Computed values

orthorhombic CsErZnSe<sub>3</sub> [No. 63], using the r2SCAN-rVV10 relaxed structure
functional: G0W0 and the Bethe-Salpeter equation, for the lowest exciton, which may be dark or indirect
remark: 4f levels left out
calculated optical band gap energy: 3.51 eV
expt.: optical gap 2.56 eV (for the face normal to the 10.9 Å axis, at an unstated temperature, by optical absorption, on a single crystal)